Computed values

Task: estimate the r2SCAN+D3(BJ) result for NbF5 in I4/m.
Answer: V/N 14 A^3/atom
Experiment gives NbF5 (C2/m) a volume of 14.72 Å³/atom (diffraction).

Q: What does CHGNet 0.3.0 (machine-learned potential) give for Co3 Pt1 Si8 in #65 (under 4 GPa pressure)?
A: The V/N is 13 A^3/atom.

Task: estimate the DFT (PBE) result for GaAlP2 in Cm.
Answer: V/N 21 A^3/atom

Task: estimate the TPSS result for ordered Hg0.5Mg0.5Se0.5Te0.5 in #160.
Answer: computed bandgap energy 0.4 eV

Q: What does LDA (VWN) give for Cl2 H1 Na1 Zn1 in #47?
A: The directionally averaged hole effective mass (harmonic mean) is 1.219 mₑ.

Q: What does MACE-MPA-0 (machine-learned potential) give for Co3 Ni2 Pd1 in #156?
A: The G_VRH is 98.00 GPa, the Young's modulus (Voigt–Reuss–Hill average) is 252.1 GPa, the C11 is 344.9 GPa, the C12 is 141.3 GPa, the C13 is 105.8 GPa and the C33 is 373.7 GPa.

Q: What does DFT-LDA give for ordered Ge0.75Si0.25 in #166 (+4.5% shear deformation between [11-20] and [1-100])?
A: The computed bandgap energy is 0.0 eV.

Q: What does PET-OMat-S (machine-learned potential) give for ordered Hf0.25Zr0.75O2 in #115 (ε_[001] = +3.6%, uniaxial)?
A: The E_strained − E_unstrained is 10.01 meV atom⁻¹ and the uniaxial stress σ (positive in tension) is 7.241 GPa.

Q: What does WC give for cubic antiperovskite Cu3PdN ((110)-plane biaxial strain: +3%)?
A: The V/N is 12 A^3/atom.

Task: estimate the PBEsol+U result for Ca1 O6 Pb1 Ti2 in #123 (under 2 GPa pressure).
Answer: computed min. direct gap 1.940 eV

Task: estimate the DFT (PBEsol) result for CaF2-type cobalt disilicide (remark: without LO-TO splitting).
Answer: ω_max(Γ) 344 cm^-1

Q: What does DFT (PBEsol) give for wurtzite gallium monoarsenide?
A: The V/N is 23 A^3/atom.
When GaAs (F-43m) is measured, the volume is 22.59 Å³/atom (diffraction).

Q: What does DFT (PBEsol) give for O6 Pb2 Sn1 Ti1 in #123 (remark: doubtful)?
A: The me* is 0.70 mₑ.

Task: estimate the DFT (PBEsol) result for Fe1 La1 Ni4 in #187 (+2.25% biaxial strain parallel to (0001), zero out-of-plane strain).
Answer: mean nearest-neighbour distance 2.528 Å, shortest center-to-vertex distance in the Ni coordination polyhedron 2.446 Å and first-shell Ni bond distance (max.) 2.547 Å

Q: What does LDA+U give for manganese thiophosphate in #12 (ε_[010] = +0.75%, uniaxial) (remark: doubtful: the result may have an error that comes from the set-up or the analysis)?
A: The largest on-site spin moment is 4.347 μ_B.
As measured, unstrained MnPS3 (C2/m) has an ordered moment of 4.43 μB (for Mn, by neutron diffraction).

Q: What does DFT (PBEsol) give for KBiHf2O6 in Pmm2 (at 10 GPa)?
A: The cell length a is 3.996 Å, the cell parameter along the b axis is 8.135 Å, the c lattice constant is 4.082 Å, the theoretical density is 8.774 g/cm3, the mean nearest-neighbour distance is 2.112 Å and the shortest center-to-vertex distance in the K coordination polyhedron is 2.790 Å.

Q: What does LAK give for B1 hafnium(III) nitride?
A: The V/N is 12 A^3/atom.
Experiment gives HfN (Fm-3m) a volume of 11.53 Å³/atom (diffraction).

Task: estimate the DFT (PBEsol) result for Re1 W2 in #69 ((001)-plane biaxial strain: +2%).
Answer: density of electronic states g(E) within roughly 0.2 eV on either side of the Fermi level 0.786 states/eV per atom, average vF 6.470 10⁵ m/s, E_strained − E_unstrained 19.96 meV atom⁻¹ and average in-plane stress (tensile positive) 10.16 GPa

Q: What does r2SCAN+D3(BJ) give for elemental selenium in #152 (remark: doubtful: it relaxed to a cell whose proportions differ from the given one's by over 8%)?
A: The computed bandgap energy is 1.1 eV.
In experiments on Se (P3121), the band gap is 1.74 eV (hexagonal, 300 K, direct).

Task: estimate the DFT (PBEsol) result for As1 I1 Mg2 in #160 (ε_[11-20] = +3%, uniaxial).
Answer: cell length a 4.396 Å, c lattice constant 22.04 Å, theoretical density 3.308 g/cm3, mean nearest-neighbour distance 2.609 Å, shortest center-to-vertex distance in the I coordination polyhedron 2.932 Å and first-shell I bond distance (max.) 3.294 Å

Task: estimate the r2SCAN meta-GGA result for F3 Hg1 Mg1 in #221.
Answer: density of electronic states g(E) within roughly 0.2 eV on either side of the Fermi level 0.448 states/eV per atom

Task: estimate the PET-OMat-S (machine-learned potential) result for Ti3NbCo8 in P-4m2 (-1% uniaxial strain along [110]).
Answer: E_strained − E_unstrained 0.813 meV atom⁻¹ and uniaxial stress σ (positive in tension) -2.120 GPa

Task: estimate the rSCAN result for hexagonal GST147 in #164 (remark: doubtful: the gap is so narrow that the bands may be crossed or inverted).
Answer: computed bandgap energy 0.1 eV
In the lab, GeSb4Te7 (amorphous) shows an optical gap of 0.5 eV (film, optical transmission).

Task: estimate the DFT (PBEsol) result for Ba2TiPbO6 in P4/mmm.
Answer: V/N 14 A^3/atom

Q: What does r2SCAN meta-GGA give for a sheet of Sb2AsPSe8?
A: The ionisation energy is 5.5 eV.

Q: What does PET-OMAD-S (machine-learned potential) give for CsCl-type caesium bromide in #221?
A: The V/N is 38 A^3/atom.

Q: What does DFT-LDA give for ordered W0.75Mo0.25Se2 in #44 (+1% biaxial strain parallel to (001), zero out-of-plane strain)?
A: The computed bandgap energy is 0.9 eV.

Q: What does DFT-LDA give for Cr3NaN in P-4m2?
A: The total magnetic moment per atom is 0.0 μB/atom.

Q: What does r2SCAN meta-GGA give for ordered Sr0.5Ca0.5TaO3 in #44?
A: The ΔEf is -3.1 eV per atom.

Q: What does MACE-MPA-0 (machine-learned potential) give for TaS in P-6m2?
A: The ΔEf is -0.8 eV per atom.

Task: estimate the PET-OMat-S (machine-learned potential) result for ordered Ga0.5Al0.5Bi in #156.
Answer: C44 16.72 GPa, Poisson's ratio (Hill) 0.265, speed of sound (longitudinal, polycrystalline) 3.143 km s⁻¹, speed of sound (shear waves, polycrystal) 1.777 km s⁻¹ and Debye temperature from elastic constants 181.9 K

Task: estimate the DFT (PBEsol) result for Al3 Fe3 O4 S4 in #160 (remark: doubtful: it includes the strain energy of another functional's geometry).
Answer: ΔEf -1.2 eV per atom